cubic cadmium selenide (space group F-43m, No. 216)
functional: DFT (r2SCAN)
remark: doubtful: it includes the strain energy of another functional's geometry
enthalpy of formation: -0.8 eV per atom
measured: CdSe (P63mc): formation enthalpy = -144.8 kJ/mol

tetragonal Ag1 Cu2 Rh1 (space group P4/mmm, No. 123)
functional: AM05
remark: without LO-TO splitting
maximum zone-center phonon frequency (no LO-TO splitting): 258 cm^-1

zinc-blende cadmium sulfide (space group F-43m, No. 216), +3% biaxial strain in the (001) plane
functional: DFT (PBEsol)
theoretical density: 4.779 g/cm³
mean NN distance: 2.539 Å
shortest Cd nearest-neighbour distance: 2.539 Å
distance from Cd to its farthest first-shell neighbor: 2.539 Å
εzz (z normal to the (001) plane): -4.621 %
measured: unstrained CdS (cubic, F-43m): density = 4.82 g/cm³

rock-salt calcium telluride, -3% biaxial strain in the (111) plane
functional: TPSS
average volume per atom: 31 Å³/atom
measured: unstrained CaTe (Fm-3m): volume = 31.93 Å³/atom (diffraction)

rhombohedral Al1 N2 Sc1 (space group R3m, No. 160), +1% uniaxial strain along [1-100]
functional: DFT (PBE)
remark: doubtful
electron effective mass: 1.69 m_e

β′-MgAg, +4.5% biaxial strain in the (001) plane, other dimensions held
functional: DFT-LDA
remark: without LO-TO splitting
maximum zone-center phonon frequency (no LO-TO splitting): 190 cm^-1

Lu (space group P63/mmc)
functional: DFT (PBEsol)
bulk modulus B0: 51 GPa
measured: bulk modulus = 48 GPa (293 K, adiabatic)

trigonal Hg3 Sb2 (space group P-3m1, No. 164)
functional: DFT (PBEsol)
electronic density of states near the Fermi level (within about 0.2 eV): 0.442 states/eV per atom

L10 AuCu (space group P4/mmm, No. 123), at 3 GPa
functional: DFT (PBEsol)
average volume per atom: 14 Å³/atom
measured: AuCu (P4/mmm) at ambient pressure: volume = 14.39 Å³/atom (diffraction)

tetragonal Au2 Ba1 S2 (space group I4/mmm, No. 139)
functional: DFT (PBEsol)
electronic density of states near the Fermi level (within about 0.2 eV): 0.041 states/eV per atom

δ-Al3Ni2 (space group P-3m1, No. 164), at 2 GPa
functional: DFT (PBE)
average volume per atom: 14 Å³/atom

LiBSiO4 (space group I-4), +1.6% biaxial strain in the (001) plane
functional: HSE06@PBE
calculated smallest valence-to-conduction band gap at the same k-point: 8.845 eV

cubic Cl6 Li2 Pt1 (space group Fm-3m, No. 225)
functional: DFT (r2SCAN)
theoretical density: 3.273 g/cm³
mean NN distance: 2.547 Å
cell parameter a: 9.494 Å
avg. NN distance at the Li site (12 neighbors): 3.357 Å

rock-salt CsCl (space group Fm-3m)
functional: GW (G0W0 from PBE)
calculated smallest valence-to-conduction band gap at the same k-point: 7.599 eV
measured: CsCl (Pm-3m): band gap = 8.3 eV

cubic Ir2 Sb1 (space group Fm-3m, No. 225)
functional: DFT (PBEsol)
enthalpy of formation: 0.2 eV per atom

galena (PbS) (space group Fm-3m), +3% biaxial strain in the (111) plane
functional: DFT (PBEsol)
lowest zone-centre optic mode frequency (negative when imaginary): 19.35 cm^-1

Pb4Te3Se (space group Pm-3m)
functional: DFT (PBE)
bulk modulus B0: 40 GPa

cubic Au1 Sc1 (space group Pm-3m, No. 221)
functional: DFT (PBEsol)
average volume per atom: 19 Å³/atom
measured: volume = 19.14 Å³/atom (diffraction)

trigonal Ag1 Al1 Cu1 (space group P3m1, No. 156)
functional: DFT (r2SCAN)
electronic density of states near the Fermi level (within about 0.2 eV): 0.292 states/eV per atom
average Fermi velocity: 9.587 10⁵ m/s
polycrystalline shear modulus in the Voigt-Reuss-Hill approximation: 38.27 GPa
Young's modulus E in the Hill approximation: 103.5 GPa
C11: 175.7 GPa
C12: 96.95 GPa

AlB2-type scandium diboride
functional: DFT (PBEsol)
electronic density of states near the Fermi level (within about 0.2 eV): 0.306 states/eV per atom
average Fermi velocity: 6.080 10⁵ m/s
orientationally averaged unscreened plasma frequency: 5.680 eV
ħω_p,ab: 5.811 eV
Drude plasma energy ħω_p along the c axis: 5.409 eV
directionally averaged resistivity–mean free path product: 9.624 10⁻¹⁶ Ω m²

InAlPAs (space group P3m1), +0.75% biaxial strain in the (0001) plane
functional: PET-MAD-S 1.6+D3(BJ) (machine-learned potential)
strain energy per atom: 1.275 meV atom⁻¹
average in-plane stress (σxx + σyy)/2 (tensile > 0): 1.127 GPa

TiWN2 (space group P-6m2)
functional: DFT (PBE)
average volume per atom: 10 Å³/atom

zinc-blende ZnSe (space group F-43m), at 1 GPa
functional: PBE+D3(BJ)
electron effective mass: 0.10 m_e
measured: ZnSe (zincblende, F-43m) at ambient pressure: electron mass = 0.17 m_e (300 K, density-of-states)

Ag2AlInTe4 (space group I-4)
functional: DFT (PBEsol)
electron effective mass: 0.06 m_e

cubic Cd1 Li1 P1 (space group F-43m, No. 216), on the lattice of LiZnP
functional: PET-OMat-S+D3(BJ) (machine-learned potential)
remark: without LO-TO splitting
maximum zone-center phonon frequency (no LO-TO splitting): 421 cm^-1

Au2S (space group Pn-3m)
functional: GW (G0W0 from LDA)
calculated bandgap: 2.8 eV

rhombohedral Al2 Ta3 W3 (space group R32, No. 155)
functional: DFT (r2SCAN)
enthalpy of formation: -0.1 eV per atom

trigonal In2 N3 Sc1 (space group P-3m1, No. 164)
functional: DFT (PBEsol)
remark: doubtful
static k value: 40

hexagonal Ag3 Cu3 Sn2 (space group P-6m2, No. 187)
functional: DFT (r2SCAN)
bulk modulus B0: 102 GPa

zinc-blende aluminum antimonide, +3.6% shear strain between [001] and [110]
functional: mBJ
remark: doubtful
electron effective mass: 0.20 m_e
measured: unstrained AlSb (F-43m): electron mass = 0.3 m_e (optical)

Os (space group P63/mmc)
functional: DFT (PBEsol)
cell parameter a: 2.728 Å
lattice parameter c: 4.310 Å
theoretical density: 22.75 g/cm³
mean NN distance: 2.669 Å
shortest Os nearest-neighbour distance: 2.669 Å
distance from Os to its farthest first-shell neighbor: 2.728 Å
measured: a = 2.74 Å (hexagonal), density = 22.48 g/cm³ (directly measured)

rhombohedral Al1 Ga1 N2 (space group R3m, No. 160)
functional: DFT (PBEsol)
C13: 84.62 GPa
C33: 414.4 GPa
C44: 95.56 GPa
Poisson's ratio from the Hill-averaged bulk and shear moduli: 0.259
Vickers hardness (empirical model): 16.91 GPa
polycrystalline longitudinal sound velocity: 8.526 km/s